{"compound": "IrSbSe₄", "space_group": "C2/m, no. 12", "method": "HSE06 hybrid DFT", "computed smallest direct gap [eV]": 1.12, "computed SOC-corrected band gap [eV]": 0.95}
{"compound": "BiNiO(AsO₄)", "space_group": "P2₁/c, no. 14", "system": "(001) surface", "method": "r2SCAN+U", "surface energy γ [J/m^2]": 0.76}
{"compound": "antipovite (Cu₅O₂(PO₄)₂)", "method": "r2SCAN+U+rVV10", "maximum atomic magnetic moment μ_max [Bohr magnetons]": 0.70, "magnetization [T]": 0.00, "E(lowest non-FM order) − E(FM) [meV per magnetic atom]": -15}
{"compound": "Hf₂O", "space_group": "P3̄1m, no. 162", "system": "(112̄2) surface", "method": "r2SCAN+rVV10", "surface energy γ [J/m^2]": 2.28}
{"compound": "Fe₈(AsO₄)(PO₄)₇", "space_group": "P1, no. 1", "system": "(100) surface", "method": "r2SCAN+U", "surface energy γ [J/m^2]": 0.59}
{"compound": "Na₂Ni₃O₅", "space_group": "P1̄, no. 2", "method": "r2SCAN+U+rVV10", "theoretical density [g/cm^3]": 5.29, "formation energy ΔEcp relative to the most competing phases [meV per atom]": 10}
{"compound": "Rb4AuO4", "space_group": "I4/m", "method": "r2SCAN meta-GGA", "E_f [eV per atom]": -1.05}
{"compound": "ScCu₄Al", "space_group": "Cmmm, no. 65", "system": "(041) surface", "method": "r2SCAN meta-GGA", "surface energy γ [J/m^2]": 1.72}
{"compound": "WNiP₂", "space_group": "P6₃/mmc, no. 194", "system": "(101̄4) surface, nonmagnetic calculation", "method": "r2SCAN meta-GGA", "vacuum work function [eV]": 5.00}
{"compound": "Ba3LaS4", "space_group": "P2/c", "system": "(10-1) surface", "method": "r2SCAN+rVV10", "surface energy γ [J/m^2]": 0.55}
{"compound": "Ag₂CdGeS₄", "space_group": "Pna2₁, no. 33", "method": "r2SCAN+rVV10", "net magnetic moment μ [μ_B/atom]": 0.00}
{"compound": "CaGa8Ge3Br32", "space_group": "C2/m", "method": "rev-vdW-DF2", "net magnetic moment μ [μ_B/atom]": 0.00}
{"compound": "Cd12Zn3SnS16", "space_group": "I-43m", "method": "r2SCANh", "computed SOC-corrected band gap [eV]": 1.58, "theoretical density [g/cm^3]": 4.61, "formation energy ΔEcp relative to the most competing phases [meV per atom]": 43}
{"compound": "ZrNbCu", "space_group": "P4/nmm, no. 129", "system": "(001) surface, slab: large", "method": "RPBE", "Ead of H using RPBE [eV]": -0.43, "DFT-RPBE OH adsorption energy [eV]": -0.668, "RPBE adsorption energy of H relative to that of OH [eV]": 0.23}
{"compound": "CaMgB2O5", "space_group": "P21/c", "method": "a hybrid's calculation of manganese's light (HSE06 ΔSCF on r2SCAN+U's structure, scaled to measurement)", "emission energy Eem of Mn²⁺ [eV]": 1.88}
{"compound": "Sr₃CuZr₄(AsO₄)₈", "space_group": "P1, no. 1", "method": "GGA-PBEsol", "remark": "the magnetic order is undecided", "maximum atomic magnetic moment μ_max [Bohr magnetons]": 0.60, "magnetization [T]": 0.02, "E(lowest non-FM order) − E(FM) [meV per magnetic atom]": 0.0}
{"compound": "In7GaTe4Se16", "space_group": "I-4", "method": "G0W0 with spin-orbit coupling", "computed E_gap [eV]": 2.31}
{"compound": "Hf₆NiSb₂", "space_group": "P6̄2m, no. 189", "system": "(112̄0) surface", "method": "the study of adsorption in HSE06+D4 (starting from r2SCAN's structures)", "adsorption energy of hydrogen from HSE06 with the D4 dispersion correction [eV]": -1.48}
{"compound": "Ti₂NbSi₂", "space_group": "P4/mbm, no. 127", "method": "GGA-PBEsol", "E_f [eV per atom]": -0.82}
{"compound": "Nb4Al2C", "space_group": "Fd-3m", "system": "(110) surface", "method": "r2SCAN meta-GGA", "surface energy γ [J/m^2]": 2.40}
{"compound": "Sm₃Fe₂Ge₇", "space_group": "Cmmm, no. 65", "method": "r2SCAN meta-GGA", "remark": "4f moments left out", "net magnetic moment μ [μ_B/atom]": 0.00}
{"compound": "KAu₃Sn₃", "space_group": "Pmmn, no. 59", "system": "(121) surface", "method": "r2SCAN meta-GGA", "surface energy γ [J/m^2]": 0.47}
{"compound": "AgCuGa₂O₄", "space_group": "P6̄m2, no. 187", "method": "an optimally tuned hybrid (PBE-based, with a spin-orbit correction)", "excess of the minimum direct energy gap over Eg as predicted by the optimally tuned hybrid [eV]": 1.38}
{"compound": "ilmenite-type CaSnO₃", "experiment": "band gap = 4.4 eV (powder, optical absorption)", "method": "DD-r2SCANH with spin-orbit coupling", "computed E_gap [eV]": 6.17}
{"compound": "Sc₃GeC", "space_group": "Pm3̄m, no. 221", "system": "(310) surface", "method": "r2SCAN meta-GGA", "vacuum work function [eV]": 3.08}
{"compound": "YTi₄N₆", "space_group": "C2/m, no. 12", "method": "r2SCAN meta-GGA", "net magnetic moment μ [μ_B/atom]": 0.00}
{"compound": "ordered Hf₀.₇₅Zr₀.₂₅N", "space_group": "P6₃/mmc, no. 194", "system": "(101̄3) surface", "method": "GGA-PBEsol", "surface energy γ [J/m^2]": 2.27}
{"compound": "NbWS₄", "space_group": "Pm, no. 6", "method": "rev-vdW-DF2", "theoretical density [g/cm^3]": 6.07, "formation energy ΔEcp relative to the most competing phases [meV per atom]": 6, "electronic density of states at the Fermi level N(EF) [per eV per atom]": 0.42}
{"compound": "Ba₃Y₂WO₉", "space_group": "Immm, no. 71", "method": "r2SCAN meta-GGA", "E_f [eV per atom]": -3.25}
{"compound": "KCu₂NbS₄", "space_group": "Ama2, no. 40", "system": "(010) surface", "method": "r2SCAN meta-GGA", "ionisation energy [eV]": 4.76}
{"compound": "Cu₂VO₃(AsO₄)", "space_group": "Cm, no. 8", "system": "(021) surface", "method": "r2SCAN+U", "remark": "may be polar", "surface energy γ [J/m^2]": 0.60}
{"compound": "Sn3Bi2Sb6", "space_group": "R-3m", "method": "r2SCAN+rVV10", "theoretical density [g/cm^3]": 7.40, "formation energy ΔEcp relative to the most competing phases [meV per atom]": 22, "cohesive energy per atom [eV per atom]": 2.92, "electronic density of states at the Fermi level N(EF) [per eV per atom]": 0.20}